Calculated properties

Formula	Space group	System	Method	Remark	Result	experiment
zircon-type tantalum borate	-	-	r2SCAN with the gap of HSE06, with independent particles	-	largest principal static electronic refractive index n(0) 2.13; single-oscillator energy E$_{0}$ 10.3 eV	-
molybdenum ditelluride (MoTe$_{2}$)	P6$_{3}$/mmc, No. 194	-	HSE06+D3	-	theoretical band gap E$_{g}$ 1.10 eV	band gap 0.96 eV (2H (alpha), 77 K, scanning tunneling spectroscopy)
plutonium trioxide (PuO$_{3}$)	C2/c, No. 15	-	r2SCAN	-	volume 16.8 Å^3/atom	-
Sc$_{3}$N$_{2}$Se	P6$_{3}$/mmc, No. 194	-	a learned potential, on a structure that the potential relaxed and DFT didn't	-	MLIP-relaxed volume (no DFT relaxation) 13.70 Å^3/atom; ΔE$_{f}$ with both energy and relaxation from an ML potential instead of DFT -1.955 eV per atom; MLIP energy above competing phases (MLIP-relaxed structure, no DFT relaxation) 66 meV per atom	-
Li$_{16}$Cu$_{32}$GaGe$_{3}$Si$_{12}$	I4mm, No. 107	-	r2SCAN	-	bulk modulus K 107 GPa	-
CuAlGe$_{2}$As$_{4}$	I$\bar{4}$, No. 82	-	r2SCAN	-	ρ$_{calc}$ 5.02 g/cm³; energy above the convex hull of competing phases 4 meV per atom; cohesive energy E$_{c}$ 3.54 eV per atom	-
Na$_{2}$Al$_{2}$GeSb	P4mm, No. 99	-	r2SCAN	-	polarised reflectance contrast ΔR at 633 nm 7 points	-
Mg$_{3}$PN	Pm$\bar{3}$m, No. 221	(110)-oriented surface	r2SCAN	-	surface energy γ 1.19 J m⁻²	-
CaBeP$_{2}$	P2$_{1}$/m, No. 11	without spin polarization	r2SCAN	-	volume 17.4 Å^3/atom	-
Li$_{2}$AlBTe$_{4}$	Pc, No. 7	-	B3LYP	without LO-TO splitting	maximum zone-center phonon frequency (no LO-TO splitting) 505 cm⁻¹	-
LiSr$_{6}$Ga$_{6}$TaO$_{18}$	R$\bar{3}$, No. 148	carriers: electrons	HSE06 with spin-orbit coupling where it matters	-	electron band mass 0.42 mₑ	-
Bi$_{2}$OSe$_{2}$	P4/nmm, No. 129	(001)-oriented surface	r2SCAN+rVV10	-	E$_{vac}$ − E$_{VBM}$ 5.36 eV	-